First-principles data

| Compound | Space group | measured | Theory | Volume per atom [Å³/atom] |
|---|---|---|---|---|
| ordered Ga0.375Al0.625 | Cmmm | - | r²SCAN | 16.4 |
| AgIn2AsS2 | I-4m2 | - | GGA-PBEsol | 25.3 |
| BaIrF6 | R-3m | BaIrF6 (R-3): volume = 14.38 Å³/atom (293 K, diffraction) | GGA-PBEsol | 14.5 |
| Mg2ScPd2 | C2/m | - | MS-B86bl | 17.9 |
| BiSbSe2Te | P2_1/m | - | r2SCAN+D3(BJ) | 30.1 |
| PdSnS2 | R-3m | - | PET-OMAD-S (machine-learned potential) | 18.3 |
| RuPt2Cd | P4/mmm | - | GGA-PBEsol | 15.4 |
| Zn2Y6Ga3Si | I4mm | - | r2SCAN+SOC | 22.4 |